We ran SevenNet-l3i5 (machine-learned potential) on infinite-layer SrFeO$_{2}$ and found that its volume is 14 Å³/atom. In experiments on it, the volume is 13.84 Å³/atom (diffraction).